Calculated properties

GeSSe (space group P2/m); PBE+D3(BJ); shear modulus (Hill average): 23.14 GPa; Young's modulus (Hill average): 58.03 GPa
K2CrO4 (space group Cmcm); MACE-MPA-0 (machine-learned potential); volume: 19 Å³ per atom [measured: K2CrO4 (Pnma): volume = 16.84 Å³/atom (diffraction)]
TiSiC2 (space group P63mc), -1.5% biaxial strain in the (0001) plane; DFT-PBEsol; volume: 11 Å³ per atom
YNi5Sn (space group Pnma); DFT-PBE; net moment: 0.0 μB per atom